Computed values

Within SevenNet-l3i5 (machine-learned potential), TiTaVSi₆ (P2) is found to have an average volume per atom of 14.0 Å³ per atom. Within SevenNet-0 (machine-learned potential), MnFeCo (P3m1) is found to have an average volume per atom of 10.8 Å³ per atom. RuAl₇ (C2/m) (P = 3 GPa) was studied in PBEsol, where its average volume per atom equals 14.7 Å³ per atom. Within r²SCAN, SrSi₂ (P4₁32) is found to have an average volume per atom of 23.3 Å³ per atom. When it is measured, the volume is 23.26 Å³/atom (diffraction). Bi₃SbSeTe₅ (Cm) was studied in PBE, where its average volume per atom equals 35.3 Å³ per atom. LiScN2Cl2 (P21/c) was studied in PBEsol, where its average volume per atom equals 19.4 Å³ per atom. Ag₃Cu₃Sn₂ (Amm2) (uniaxial [010] strain of -0.5%) was studied in PBE, where its average volume per atom equals 17.2 Å³ per atom. Cd₅Sn (R32) ((0001) biaxial strain, ε = +2%) was studied in revPBE, where its average volume per atom equals 25.6 Å³ per atom. rock-salt VO (Fm3̄m) was studied in PET-OMAD-S (machine-learned potential), where its average volume per atom equals 8.8 Å³ per atom. Experiment gives it a volume of 8.57 Å³/atom (diffraction). Ti₂AgIn (P4mm) (uniaxial [100] strain of +2%) was studied in PET-OMat-S (machine-learned potential), where its average volume per atom equals 18.5 Å³ per atom. Within r²SCAN, B2AsSb (P-4m2) is found to have an average volume per atom of 15.9 Å³ per atom. La₂ScAl₃O₉ (Cmmm) was studied in r²SCAN, where its average volume per atom equals 10.4 Å³ per atom. Within PET-OMAD-S (machine-learned potential), Pd₇Ga₃ (C2/m) is found to have an average volume per atom of 14.4 Å³ per atom. Within PET-OMAD-S (machine-learned potential), matlockite-type LaOI is found to have an average volume per atom of 29.2 Å³ per atom. In the lab, it shows a volume of 26.12 Å³/atom (diffraction). PbSiCSn (P3m1) (P = 8 GPa) was studied in LDA, where its average volume per atom equals 17.5 Å³ per atom. Within SevenNet-l3i5 (machine-learned potential), Sr₂TiZrO₆ (P4/mcc) is found to have an average volume per atom of 13.4 Å³ per atom. Within r²SCAN, dyscrasite (Ag₃Sb) (Pmm2) (uniaxial [100] strain of -0.8%) is found to have an average volume per atom of 19.6 Å³ per atom. In experiments on unstrained Ag3Sb (Pmm2), the volume is 18.93 Å³/atom (diffraction). Within PBEsol, LiBiSn₂O₆ (R3) (P = 4 GPa) is found to have an average volume per atom of 12.2 Å³ per atom. Within PBEsol, CdBe2N2 (P-3m1) is found to have an average volume per atom of 8.9 Å³ per atom. CdIn (Cmmm) was studied in PET-OMAD-S (machine-learned potential), where its average volume per atom equals 23.4 Å³ per atom. Within GFN1-xTB (tight binding), CdZnGa4O8 (C2/m) (+1% biaxial strain in the (001) plane) is found to have an average volume per atom of 11.6 Å³ per atom. A15 Nb3Ga (Pm-3n) was studied in MACE-MPA-0 (machine-learned potential), where its average volume per atom equals 17.3 Å³ per atom. Measurements on Nb3Ga (Pm-3n) find a volume of 17.21 Å³/atom (diffraction). CdMgTe₂ (P3m1) ((0001) biaxial strain, ε = +1.6%) was studied in PBEsol, where its average volume per atom equals 34.4 Å³ per atom. Cd₃SeTe₂ (Imm2) ((001) biaxial strain, ε = +2.25%) was studied in PET-OMat-S+D3(BJ) (machine-learned potential), where its average volume per atom equals 32.9 Å³ per atom.